Simulation summary

When rhombohedral barium hexafluorostannate [R-3, #148] is calculated with mBJ, the mean electron effective mass is 0.95 electron masses.

We ran rSCAN on hexagonal C$_4$Hf$_6$SiV [P-6m2, #187] (remark: doubtful: it includes the strain energy of another functional's geometry) and found that its formation energy is -0.84 eV per atom.

When orthorhombic MoNbSe$_8$W$_2$ [Pmm2, #25] (+0.75% equibiaxial strain in (010)) is calculated with r2SCAN+D3(BJ), the longest distance from W to its first shell of neighbours is 2.549 Å and the strain normal to the (010) plane is -0.306 %.

We ran r2SCAN+rVV10 on rhombohedral SbScSeTe$_2$ [R3m, #160] ((0001)-plane biaxial strain: -3%, cell clamped out of plane) (remark: doubtful) and found that its density of states within about 0.2 eV of the Fermi level is 0.029 states/eV per atom.

We ran DFT-PBE on a sheet of As2Se3 and found that its mean distance to the nearest neighbour is 2.520 Å, its height between the outermost atoms is 5.783 Å, its lattice constant a is 3.776 Å, its lattice constant b is 9.711 Å and its mean distance from the As site to its first shell of neighbours is 2.647 Å.

When a nanosheet of GeSe$_4$Sn (using the ZrSnSe$_4$ cell parameters) is calculated with DFT-HSE06, the theoretical band gap is 0.84 eV.

We ran DFT (LDA) on tetragonal Pb$_2$SSe [P4/nmm, #129] and found that its volume is 25.8 Å³ per atom.

When PbHgSe2 [P-6m2] (at 1 GPa) is calculated with optB88-vdW, the volume is 33.9 Å³ per atom.

When rhombohedral IrLi$_2$O$_6$Re [R3, #146] (-2% equibiaxial strain in (0001)) is calculated with DFT-PBEsol, the lattice constant a is 4.961 Å, the lattice constant c is 13.61 Å, the density is 8.383 g/cm³, the mean distance to the nearest neighbour is 1.912 Å, the shortest distance from Li to its first shell of neighbours is 1.912 Å and the longest distance from Li to its first shell of neighbours is 1.921 Å.

When Mn3SnC [Pm-3m] ((001)-plane biaxial strain: -2%) is calculated with DFT-PBE, the density is 8.544 g/cm³, the mean distance to the nearest neighbour is 2.079 Å, the shortest distance from Mn to its first shell of neighbours is 1.909 Å, the longest distance from Mn to its first shell of neighbours is 1.971 Å and the strain normal to the (001) plane is 1.207 %.

When orthorhombic silver sulfate [Fddd, #70] is calculated with PBE+D3(BJ), the volume is 13.8 Å³ per atom. Measurements on it find a volume of 13.40 Å³/atom (diffraction).

When hexagonal close-packed silver (+3% equibiaxial strain in (0001)) is calculated with DFT-r2SCAN (remark: without LO-TO splitting), the highest zone-center phonon frequency is 167 cm⁻¹.